Simulation summary

Crystal & Space group & Functional & Cell volume per atom [Å³/atom] & experiment \\
\hline
tetragonal Ag5ZnAs & P4/mmm & HSE12s & 19 & - \\
monoclinic Na3ScF6 & - & HSE06 & 13 & volume 13.20 Å³/atom (diffraction) \\